C5H6Cl3GeN (P21/c): calculated and measured properties

Volume: expt.: 14.31 Å³/atom (143 K, diffraction) | calculated: r²SCAN+rVV10 13.8 Å³/atom